Calculated properties

crystal & space group & system & method & computed widest gap in the density of states around EF [eV] & computed E_LUMO − E_HOMO [eV] & measured \\
\hline
AgBiP2S6 & P-1 & chlorine at the sulfur position (site 2 of 6), 1 in every 24 substituted & DFT-HSE06 & 1.679 & 0.000 & undoped AgBiP2S6 (P-1): band gap = 1.7 eV (powder, 295 K, diffuse reflectance) \\